Simulation summary

ordered ScSe0.5Te0.5 (space group R-3m, No. 166) | GGA-PBEsol | resistivity times mean free path, ρλ (mean over directions): 21.17 10⁻¹⁶ Ω m² | resistivity times mean free path, ρλ (in the basal plane): 16.27 10⁻¹⁶ Ω m² | Poisson's ratio (Hill average): 0.296 | longitudinal speed of sound in a polycrystal: 4.796 km/s | transverse speed of sound in a polycrystal: 2.580 km/s | elastic Debye temperature: 306.1 K
Au2CdPbS2Se2 (space group Fmm2, No. 42) | HISS | volume: 26.1 Å³/atom
SrAs2Se4 (space group P1, No. 1) | PET-OMAD-S (machine-learned potential) | bulk modulus: 21 GPa
NbPd2Pt (space group P4/mmm, No. 123) | MACE-MPA-0 (machine-learned potential) | lowest optical phonon at the zone centre (negative if imaginary): 98.18 cm⁻¹
zinc silicon nitride (ZnSiN2) (space group R3m, No. 160), at p = 9 GPa | CAM-B3LYP | calculated smallest direct gap: 5.644 eV
Cu4O3 (space group I4_1/amd, No. 141) | r2SCAN+D3(BJ)-ATM | volume: 11.7 Å³/atom; vs expt.: volume 12.09 Å³/atom (diffraction)
BaOsRuO6 (space group P312, No. 149) | r²SCAN (remark: doubtful) | density: 6.419 g/cm³ | mean distance to the nearest neighbour: 2.025 Å | lattice constant a: 5.283 Å | lattice constant c: 5.615 Å | mean distance from the Ba site to its 6 nearest neighbours: 2.685 Å
Ni3Sn2Pb (space group R32) | GGA-PBEsol | energy of formation: -0.18 eV/atom